Computed values

We ran GFN1-xTB (tight binding) on Pd8Te (I4/mmm, no. 139) and found that its volume is 15.7 Å³/atom.
We ran SCAN+rVV10 on Ca2SnF8 (C2/m) and found that its volume is 13.6 Å³/atom.
When half-Heusler MgCuSb (F-43m) is calculated with PET-OMat-S (machine-learned potential), the volume is 20.2 Å³/atom. When MgCuSb (F-43m) is measured, the volume is 19.55 Å³/atom (diffraction).
When GaSnAgF6 (P312, no. 149) (biaxially strained by -2% in the (11-20) plane) is calculated with r2SCAN meta-GGA, the volume is 15.1 Å³/atom.